Compound	Symmetry	System	experimental value	Method	Remark	Result
tetragonal TiPd$_2$In	No. 123	-	-	HSE06	doubtful: it includes the strain energy of another functional's geometry	formation energy from the elements -0.72 eV/atom
rhombohedral Au$_2$InPdSb$_2$	No. 160	-	-	OFR2	-	mean density of states in a window of roughly ±0.2 eV centred on E$_F$ 0.491 states/eV per atom
Sc4In2YN7	R3m	-	-	PBEsol	-	elastic stiffness c13 99.66 GPa; elastic stiffness c33 374.4 GPa; elastic stiffness c44 101.8 GPa; isotropic Poisson ratio (VRH) 0.244; isotropic aggregate V$_P$ 7.773 km/s; transverse wave speed c$_T$ in a polycrystalline solid 4.521 km/s
monoclinic CuCd$_2$InSe$_4$	No. 8	-	-	HSE06	-	average volume per atom 26.9 A^3/atom
rhombohedral Rb$_2$Na$_2$HgAs$_2$	No. 166	in the K$_2$Na$_2$HgAs$_2$ lattice	-	GW (G₀W₀@HSE06)	-	calculated E$_{gap}$ 1.90 eV
YAl2Ga2N5	R3m	-	-	SevenNet-l3i5 (machine-learned potential)	without LO-TO splitting	top zone-centre optical mode 743 cm⁻¹
rhombohedral Mn$_5$SSe$_3$Te	No. 160	in the Zn$_5$SSe$_3$Te lattice	-	SevenNet-l3i5 (machine-learned potential)	-	lowest optical-branch frequency at the BZ center (negative for an imaginary mode) 20.18 cm⁻¹
orthorhombic Cs$_2$PdF$_3$Cl	No. 38	-	-	AM05	-	formation energy from the elements -2.11 eV/atom
BiAsS3	Pmn21	-	-	rVV10	-	formation energy from the elements -0.33 eV/atom
ScInCO	R-3m	-	-	PBEsol	-	elastic stiffness c44 48.35 GPa; isotropic Poisson ratio (VRH) 0.292; isotropic aggregate V$_P$ 6.546 km/s; transverse wave speed c$_T$ in a polycrystalline solid 3.546 km/s; θ$_D$^el 492.3 K
wurtzite GaAs	-	(11-20) in-plane biaxial strain of -1.5%	-	bond-order (force field)	-	strain-induced change in total energy 4.717 meV/atom; mean in-plane normal stress in the tension-positive convention -2.236 GPa
Al5P2As3	I-4m2	-	-	MGGAC	doubtful	m$_e$* 0.34 m_0
rhombohedral Sr$_2$SeTe	No. 166	-	-	PET-OMAD-S (machine-learned potential)	-	K$_0$ 35 GPa
TiNbMnRu	Cmm2	-	-	HSE06	-	mean density of states in a window of roughly ±0.4 eV centred on E$_F$ 0.215 states/eV per atom
CaCdO2	P3121	on the lattice of SrCdO2	unstrained Cd0.5Ca0.5O (alloy, Fm-3m): optical gap 2.83 eV	HSE06	-	calculated E$_{gap}$ 2.63 eV
tetragonal Ga$_4$P$_2$AsSb	No. 121	-	-	r2SCAN	-	formation energy from the elements -0.39 eV/atom
Pb3ZnSnTe5	R3m	-	-	PBEsol	-	calculated E$_{gap}$ 0.00 eV
rhombohedral V$_2$CO	No. 160	-	-	r2SCAN	-	ab-plane ρ × λ 6.759 10⁻¹⁶ Ω m²; product of resistivity and electron mean free path along the c direction 13.68 10⁻¹⁶ Ω m²
trigonal Si$_2$CGe	No. 156	-	-	LDA	-	formation energy from the elements 0.35 eV/atom
rhombohedral BeCd$_2$ZnSe$_4$	No. 160	-	-	PBEsol	-	lowest optical-branch frequency at the BZ center (negative for an imaginary mode) 27.50 cm⁻¹
beta-SiC	-	[110]–[001] shear strain: +0.75%	-	r2SCAN	-	strain-induced change in total energy 0.473 meV/atom; shear stress σ$_s$ 1.959 GPa
orthorhombic Cu$_2$CdTiS$_2$Se$_2$	No. 42	-	-	r2SCAN	-	average volume per atom 21.6 A^3/atom
AgScMnCl6	P312	-	-	MACE-MPA-0 (machine-learned potential)	-	average volume per atom 25.6 A^3/atom
Ba2NiSi3	Pmm2	-	-	PBEsol	-	K$_0$ 63 GPa